Computed values

When rhombohedral Bi is calculated with HSE06, the calculated band gap is 0.00 eV. As measured, it has a smallest direct gap of 0.01 eV (semimetal, gap at L point, approximate).
When BaSrTi2Sn4O12 (I4mm) is calculated with r2SCAN, the calculated band gap is 1.52 eV.
When CBr4 (Fdd2) is calculated with DD-PBE0, the calculated band gap is 5.13 eV.
When Cs4CdSc2Cl12 (R-3m, rhombohedral) is calculated with r2SCAN, the calculated band gap is 4.17 eV.
We ran PBEsol on Ta4Pd3Au (Pm, monoclinic) (biaxially strained by +0.5% in the (100) plane) and found that its calculated band gap is 0.00 eV.
When C40 TaSi2 (P6422, hexagonal) (uniaxially strained by +2% along [11-20], zero transverse strain) is calculated with HSE06, the calculated band gap is 0.00 eV. In experiments on unstrained TaSi2 (P6422), the band gap is 0 eV (a metal, no gap).
We ran GFN1-xTB (tight binding) on Mo3WSe8 (Pm, monoclinic) (remark: doubtful: it relaxed to a cell whose proportions differ from the given one's by over 8%) and found that its calculated band gap is 1.07 eV.
When MgAg2GeSe4 (P1, triclinic) is calculated with r²SCAN+rVV10, the calculated band gap is 0.46 eV.
We ran HSE06 on La3SnC2 (I4/mmm, tetragonal) and found that its calculated band gap is 0.00 eV.
When Fe6SnSi (P4/mmm, tetragonal) (+1.2% uniaxial strain parallel to [110]) is calculated with PBEsol+DMFT, the calculated band gap is 0.00 eV.
We ran PBEsol+DMFT on Y2PdMn3Sn4 (P-4m2, tetragonal) (lattice parameters set to Y2PdMn3Ga4 values) and found that its calculated band gap is 0.00 eV.
We ran WC on Ti2MoRh (Fm-3m) (on the lattice of Ti2MoCo) and found that its calculated band gap is 0.00 eV.
When Ga3AsTe3 (R3m) (at 6 GPa) is calculated with optB88-vdW, the calculated band gap is 0.00 eV.
We ran r2SCAN on Cd2Sn3S3Se2 (R-3m) and found that its calculated band gap is 0.33 eV.
We ran BLYP on Hf2Fe2Ir4CoNi3Ga4 (Fmm2, orthorhombic) and found that its calculated band gap is 0.00 eV.
We ran HSE06 on Zn5Te2SSe2 (P1, triclinic) (P1 atomic arrangement with 67% mixed pairs) and found that its calculated band gap is 2.25 eV.
We ran LC-ωPBE on MgZnSe2 (Cm, monoclinic) and found that its calculated band gap is 7.38 eV.
We ran SOGGA11 on delta-GaSe (+1.2% uniaxial strain parallel to [1-100]) and found that its calculated band gap is 1.26 eV. When GaSe (P63mc) is measured, the band gap is 2.3 eV (film, 3 layers, 77 K, scanning tunnelling spectroscopy).
We ran GAM on FeCo6Ni2 (Immm, orthorhombic) and found that its calculated band gap is 0.00 eV.
We ran LDA on GeBi6Te10 (R-3m, rhombohedral) (biaxially strained by -3.6% in the (0001) plane) and found that its calculated band gap is 0.57 eV.
When Bi2Si3O9 (P63/m, hexagonal) (pressure: 4 GPa) is calculated with DD-RSH-CAM, the calculated band gap is 6.35 eV.
When LaPdPb2 (Cmcm, orthorhombic) (lattice parameters set to LaPdSn2 values) is calculated with PBEsol, the calculated band gap is 0.00 eV.
When NiOF3 (C2/m) is calculated with HISS, the calculated band gap is 0.67 eV.
We ran optB88-vdW on ZnAs2F12 (P-1) and found that its calculated band gap is 4.29 eV.